formula & symmetry & system & functional & remark & result & observed \\
\hline
ordered Sn0.5Si0.5O2 & I4_1md, #109 & uniaxial strain ε = +0.5% along [001] & DFT-PBE & - & hole effective mass (harmonic mean over directions) 1.452 m_e; E_strain 0.332 meV/atom; longitudinal stress in uniaxial tension (+) or compression (−) 2.135 GPa & - \\
Pt5NiGe2Si & Pm & - & MACE-MPA-0 (machine-learned potential) & - & formation energy -0.45 eV atom⁻¹ & - \\
Fe & I4/mmm, #139 & -3% (100) biaxial strain & DFT-PBE & - & V/N 10.2 Å³/atom & unstrained Fe (Im-3m): volume = 11.78 Å³/atom (298 K, diffraction) \\
LuNbSe6 & - & atomically thin sheet & DFT-PBEsol & - & theoretical bandgap energy 0.00 eV & - \\
rhombohedral BiAlO3 & - & -2% (0001) biaxial strain & HSE06@PBE & - & theoretical min. direct gap 4.026 eV & - \\
Ba2PbGeF12 & C2/m, #12 & -4.5% strain along the [010] axis, no transverse cell relaxation & DFT-PBEsol & - & mean NN distance 2.029 angstrom; distance from germanium to the closest atom in its first coordination shell 1.805 angstrom; maximum first-shell bond length around germanium 1.820 angstrom & - \\
Mn2PCl & P3m1, #156 & ferromagnetic order & RPBE+U & - & net spin moment 1.98 μB/atom & - \\
CoPd & R-3m, #166 & uniaxial strain ε = +0.75% along [0001] & DFT-PBE & - & a-axis lattice constant 2.675 angstrom; lattice parameter c 12.98 angstrom; density ρ 10.23 g/cm³; mean NN distance 2.659 angstrom; distance from cobalt to the closest atom in its first coordination shell 2.659 angstrom; maximum first-shell bond length around cobalt 2.675 angstrom & - \\
ZrTiSi2 & P21/m & +1% biaxial strain in the (100) plane & SevenNet-0 (machine-learned potential) & - & V/N 16.6 Å³/atom & - \\
zinc-blende GaSb & - & - & PBE+D3 & without LO-TO splitting & ω_max(Γ) 216 cm⁻¹ & highest zone-centre phonon = 225.6 cm⁻¹ (zinc blende, Raman scattering) \\
Mo4S2Se3Te3 & Pm, #6 & uniaxial strain ε = -0.75% along [100] & PBE+D3(BJ) & - & V/N 20.8 Å³/atom & - \\
tetrataenite (NiFe) & - & - & PW91 & - & net spin moment 1.64 μB/atom & Fe0.5Ni0.5 (alloy, Fm-3m): saturation moment per atom = 1.69 μB (experimental value quoted from Swartzendruber et al.) \\
ordered Hf0.75Zr0.25O2 & Pmm2, #25 & +2.25% (100) biaxial strain & PBE0@PBE & - & theoretical bandgap energy 7.02 eV & - \\
ZrSSe & - & atomically thin sheet, under an in-plane biaxial strain of -1.5% & DFT (r2SCAN) & - & conduction-band effective mass 0.43 m_e & - \\
Sn2HfZrO6 & Fm-3m & - & DFT-PBE & - & hole effective mass (harmonic mean over directions) 0.390 m_e & - \\
CdSiN2 & P-6m2 & on the lattice of ZnSiN2 & DFT-PBE & - & electronic density of states near the Fermi level (within about 0.2 eV) 0.413 states/eV per atom; mean carrier speed at the Fermi energy 3.916 10⁵ m/s & - \\
TbNiCu5 & Pnma, #62 & - & DFT-PBE & - & a-axis lattice constant 8.026 angstrom; b-axis lattice constant 4.981 angstrom; lattice parameter c 10.01 angstrom & - \\
Ba3GeO4 & Pm-3m, #221 & - & MACE-MPA-0 (machine-learned potential) & without LO-TO splitting & ω_max(Γ) 247 cm⁻¹ & - \\
Al5GaN6 & P31m, #157 & - & optB88-vdW & - & hole effective mass (harmonic mean over directions) 0.616 m_e & - \\
Fe4BiP & P4mm, #99 & - & DFT-PBE & - & electronic density of states near the Fermi level (within about 0.4 eV) 0.979 states/eV per atom; largest single-site spin moment (m_max) 2.550 μ_B & - \\
Co3NiSi8 & Pm-3m & +2% uniaxial strain along [110], other dimensions held & DFT (r2SCAN) & - & theoretical bandgap energy 0.00 eV & - \\
AgCu3Ni2Sn2 & Pmm2, #25 & uniaxial strain ε = +0.75% along [100] & PET-OMat-S (machine-learned potential) & - & V/N 14.7 Å³/atom & - \\
MgTe & Fm-3m, #225 & - & DFT-PBE & - & hole effective mass (harmonic mean over directions) 0.447 m_e & - \\
NiPSe3 & R3 & +1.5% biaxial strain in the (0001) plane, other dimensions held & TASK & - & net spin moment 0.00 μB/atom & - \\
ordered Ga0.5Al0.5N & R3m, #160 & - & RPBE & - & V/N 11.4 Å³/atom & - \\
Zr2GaBi & Amm2, #38 & shear strain of +4.5% between the [001] and [010] directions & DFT (LDA) & - & electronic density of states near the Fermi level (within about 0.2 eV) 0.356 states/eV per atom; mean carrier speed at the Fermi energy 3.749 10⁵ m/s; E_strain 4.052 meV/atom; τ_shear 1.405 GPa & - \\
SrCd2F6 & P-3m1, #164 & - & DFT-PBEsol & - & lowest optical phonon frequency at Γ (imaginary shown as negative) 69.99 cm⁻¹; relative permittivity εr (electronic contribution, averaged over directions) 2.685; directionally averaged long-wavelength refractive index 1.639; birefringence n∥ − n⊥ relative to the optic axis -0.012 & - \\
ordered LiBr0.75Cl0.25 & Pm-3m, #221 & - & HSEsol & - & theoretical min. direct gap 6.297 eV & - \\
SrZn5 & P6/mmm, #191 & - & DFT (r2SCAN) & - & electronic density of states near the Fermi level (within about 0.2 eV) 0.344 states/eV per atom & - \\
ScTaInC & P6_3mc, #186 & +1.6% (0001) biaxial strain & LAK & - & electronic density of states near the Fermi level (within about 0.2 eV) 0.227 states/eV per atom & - \\
Ba2InNbO6 & P4/mmm, #123 & - & SevenNet-l3i5 (machine-learned potential) & - & bulk modulus K 128 GPa & - \\
CdMg3S2Se2 & Cmm2, #35 & - & AM05 & - & formation energy -1.12 eV atom⁻¹ & - \\